First-principles data

HSE run on CaAu2GeS4 in I222 finished: calculated band-gap energy = 2.3 eV
rVV10 run on Zr4S3Se2Te3 in P3m1, no. 156 finished: calculated band-gap energy = 0.0 eV
HSE run on LiAuMoSe4 in I-4, no. 82 finished: calculated band-gap energy = 0.3 eV
B1WC run on Ag2HgGeTe4 in I-4, no. 82, (001) plane strained biaxially by +1.5% (remark: doubtful: the gap is so narrow that the bands may be crossed or inverted) finished: calculated band-gap energy = 0.1 eV
DD-RSH-CAM run on CsLuScF7 in Amm2 finished: calculated band-gap energy = 12.6 eV
HSE run on VGaF6 in R-3, no. 148, (0001) plane strained biaxially by +2.25% finished: calculated band-gap energy = 3.7 eV
HSE06+D3 run on Bi2STeBr2 in P3m1, no. 156, cell parameters taken from Bi2STeCl2 finished: calculated band-gap energy = 1.6 eV
r²SCAN0 run on ordered ZnS0.5Se0.5 in P-4m2, no. 115, 4.5 GPa finished: calculated band-gap energy = 3.9 eV
AM05+U run on La4Ti3O12 in R-3, no. 148, (11-20) plane strained biaxially by +1.2% finished: calculated band-gap energy = 3.3 eV [lab value: unstrained La4Ti3O12 (R-3): band gap 3.95 eV (powder, diffuse reflectance onset)]
HLE17 run on B4PAs2Sb in R3m, no. 160, (11-20) plane strained biaxially by +0.5% finished: calculated band-gap energy = 1.1 eV
HSE run on SrGdO4 in Cm, no. 8, cell parameters taken from SrLaO4 (remark: doubtful: the cells may be in different spin or electronic states, so their differences needn't come from the stated change) finished: calculated band-gap energy = 2.2 eV
HISS run on La2Rh2Au in P2/m, no. 10 finished: calculated band-gap energy = 0.0 eV